- C1 Ge1 Si1 Sn1 (P3m1, #156), at 8 GPa: DFT-PBE (remark: doubtful: the average over energy may be far from the value at the Fermi level itself, and can even change the other way) density of states within about 0.4 eV of the Fermi level 0.197 states/eV per atom
- Mn3CoCu2Al6 (P4/mmm): DFT (LDA) density of states within about 0.4 eV of the Fermi level 0.539 states/eV per atom, spin polarisation near the Fermi level -28.98 %, largest spin moment on one atom 1.975 μB
- TiV2NbO8 (Cmm2), -3% uniaxial strain along [001], other dimensions held: DFT-PBEsol density of states within about 0.4 eV of the Fermi level 0.394 states/eV per atom, spin polarisation near the Fermi level 72.37 %, largest spin moment on one atom 0.992 μB, energy relative to the unstrained cell 12.32 meV/atom, uniaxial stress, positive in tension -12.79 GPa
- Fe4SnGe7 (Amm2), +2% biaxial strain in the (100) plane, other dimensions held: DFT (LDA) density of states within about 0.4 eV of the Fermi level 0.556 states/eV per atom, spin polarisation near the Fermi level -22.87 %, largest spin moment on one atom 1.619 μB
- As1 Bi7 Se4 (P3m1, #156), +4.5% shear strain between [1-100] and [0001]: PBE+D4 density of states within about 0.4 eV of the Fermi level 0.374 states/eV per atom
- ordered TaWSe3.5Te0.5 (P1, #1): rev-vdW-DF2 (remark: doubtful) density of states within about 0.4 eV of the Fermi level 0.481 states/eV per atom
- ordered W0.5Mo0.5Ge0.75Si1.25 (Pm, #6), +2% uniaxial strain along [010]: DFT-PBEsol (remark: doubtful: the average over energy may be far from the value at the Fermi level itself, and can even change the other way) density of states within about 0.4 eV of the Fermi level 0.166 states/eV per atom
- HfZr2N3 (P-6m2), +1% biaxial strain in the (0001) plane: RPBE density of states within about 0.4 eV of the Fermi level 0.243 states/eV per atom
- ordered Hf0.5Zr0.5Cr2N3 (P3m1, #156), on the lattice of HfZrTi4N6: rSCAN (remark: doubtful) density of states within about 0.4 eV of the Fermi level 0.822 states/eV per atom
- HfZr2WF12 (R-3m): DFT-PBE density of states within about 0.4 eV of the Fermi level 0.564 states/eV per atom
- Fe4 O11 Sr4 (Cmmm, #65), -2% uniaxial strain along [001]: DFT-PBEsol density of states within about 0.4 eV of the Fermi level 0.391 states/eV per atom, spin polarisation near the Fermi level -30.66 %, largest spin moment on one atom 2.717 μB, energy relative to the unstrained cell 3.563 meV/atom, uniaxial stress, positive in tension -4.999 GPa; vs measured: unstrained Fe4 O11 Sr4 (orthorhombic oxygen-vacancy-ordered perovskite, Cmmm): ordered moment 3.55 μB (powder, for Fe, neutron diffraction)
- Co1 S2 Zn1 (Cm, #8): DFT-PBE density of states within about 0.4 eV of the Fermi level 0.441 states/eV per atom, largest spin moment on one atom 2.066 μB
- TaNb3O8 (C2/m), at 5 GPa: DFT-PBEsol density of states within about 0.4 eV of the Fermi level 0.437 states/eV per atom
- Al1 Sn3 V12 (Pmmm, #47), at 20 GPa: r²SCAN+rVV10 density of states within about 0.4 eV of the Fermi level 1.076 states/eV per atom
- TaCu5 (P6322): DFT-r2SCAN (remark: doubtful: the average over energy may be far from the value at the Fermi level itself, and can even change the other way) density of states within about 0.4 eV of the Fermi level 0.521 states/eV per atom
- Al2 C4 Ta3 Ti3 (P-3m1, #164), +2.4% biaxial strain in the (0001) plane: MS2 density of states within about 0.4 eV of the Fermi level 0.307 states/eV per atom